Computed values

At the DFT (PBE) level, the (1 1 0) surface of NbNO (I4₁md) (5.6 Å film) shows a calculated minimum direct band gap of 1.911 eV. Experiment gives NbNO (P21/c) an optical gap of 2.1 eV (at an unstated temperature, on a film).
According to DFT (PBE), the (0 0 1) surface of rock-salt TiN (Fm3̄m) (4.3 Å film) has a nearest-neighbor distance averaged over all atoms of 2.050 Å, a distance between the top and bottom atomic planes of the slab of 2.180 Å and a minimum nearest-neighbour distance of 2.050 Å.
According to DFT (r2SCAN), the (0 0 1) surface of C54 TiSi₂ (Fddd) (10.7 Å film) (remark: doubtful: it includes the strain energy of another functional's geometry) has a specific surface energy of 2.02 J/m^2.
According to DFT (PBE), α-Ga2O3 (R-3c) has an average volume per atom of 10.1 Å³ per atom. Experiment gives Ga2O3 (C2/m) a volume of 10.44 Å³/atom (273 K, diffraction).
At the DFT (PBE) level, L12 PtFe₃ (Pm3̄m) shows a magnetization M of 2.05 μB per atom. Measurements on Fe0.75Pt0.25 (alloy, Fm-3m) find a saturation moment per atom of 2.27 μB (experiment).
At the revTPSS level, CsCl-type RhFe (remark: doubtful) shows a DOS within ~0.4 eV of E_F of 0.838 states/eV per atom and a spin polarisation of the electronic states near the Fermi level of -70.87 %.
According to DFT (r2SCAN), Cu₂GeSe₃ (Cc) has an a-axis lattice constant of 6.784 Å, a unit-cell edge length b of 11.82 Å and a c lattice constant of 6.827 Å. Experimentally, it has a = 6.77, b = 11.862, c = 6.771 Å (single crystal, 293 K, single-crystal X-ray diffraction, on the paper's own axes).
According to DFT (r2SCAN), the (1 1 0) surface of zinc-blende Sn₀.₅Ge₀.₅ (6.6 Å film, hydrogen-capped) has a calculated minimum direct band gap of 1.249 eV.
According to DFT (PBEsol), the (0 1 0) surface of MoTa (Cmmm) (14.0 Å film) has a calculated E_g of 0.00 eV.
At the HSE06+D3(BJ) level, the (101̄0) surface of wurtzite ZnSe (P6₃mc) (10.5 Å film) shows a calculated E_g of 2.70 eV. Experimentally, bulk ZnSe (wurtzite, P63mc) has a band gap of 2.8 eV (300 K, direct).
At the DFT (PBEsol) level, the (112̄0) surface of Ni₂Pt₂GeSi (P3m1) (7.8 Å film) shows a calculated E_g of 0.00 eV.
At the DFT (PBEsol) level, the (1 0 0) surface of AlZnPd₄ (Pmn2₁) (6.1 Å film) shows a nearest-neighbor distance averaged over all atoms of 2.515 Å, a distance between the top and bottom atomic planes of the slab of 4.162 Å and a minimum nearest-neighbour distance of 2.484 Å.
At the DFT (PBEsol) level, ordered Zn₀.₇₅Cd₀.₂₅Te (Pm3̄m) shows a ΔH_f of -0.16 eV per atom.
According to DFT (PBE), Sr₂NF (R3̄m) (remark: doubtful) has a direction-averaged hole mass m_h (harmonic mean) of 2.995 m_e.
According to DFT (r2SCAN), the (11-20) surface of HgCdSTe (P3m1) (4.4 Å film) has a calculated minimum direct band gap of 2.139 eV.
According to PBE+D3, the (101̄0) surface of WZ InP (3.6 Å film) has a conduction band minimum below the vacuum level of 3.59 eV. As measured, InP (zincblende, F-43m) has an electron affinity of 4.38 eV.
At the AM05 level, carbon on the nitrogen site (C(N)) (next to 6 Sc) in Sc₄YN₅ (C2/m) (1 in 15) (remark: doubtful) shows a total magnetization of the cell of 0.005 μ_B and a highest spin moment of any atom of 0.001 μ_B.
According to MACE-MPA-0 (machine-learned potential), Al₃Ba₃SiGe₂ (R32) has a transverse sound velocity v_t of the polycrystalline aggregate of 2.599 km s⁻¹ and a Debye temperature (elastic) of 281.1 K.
At the DFT (PBE) level, a neutral missing carbon atom (v(C)) (site 3 of 3) in Si₅C₃Ge₂ (Cm) (30-atom cell, from the pure elements) shows a defect formation energy of -1.30 eV.
At the optB88-vdW level, Ta₂GaBiSe₈ (P2) shows a calculated E_g of 0.00 eV.
According to DFT (PBEsol), oxygen on the fluorine site (O(F)) in PaNa₃F₈ (I4/mmm) (6.25% O) has a calculated maximum bandgap in the neighbourhood of the Fermi energy of 2.639 eV and a calculated energy gap between occupied and unoccupied states of 0.682 eV.
At the DFT (PBEsol) level, ordered Zn₀.₅Cd₀.₅Te (Pm) (remark: doubtful) shows an average ε_∞ of 9.403 and a directionally averaged long-wavelength refractive index of 3.066.
According to DFT (PBEsol), hexagonal TiB₂ has an a-axis lattice constant of 3.018 Å, a c lattice constant of 3.185 Å, a crystallographic density D_x of 4.592 g/cm3, a nearest-neighbor distance averaged over all atoms of 1.949 Å and an average distance d_avg from Ti to the 12 nearest atoms of 2.361 Å. Experimentally, it has a = 3.027, c = 3.23 Å (polycrystal, X-ray diffractometry) and a density of 4520 kg/m³ (hexagonal).
According to DFT (PBEsol), CrMoC₂ (P3̄m1) has an average volume per atom of 9.3 Å³ per atom.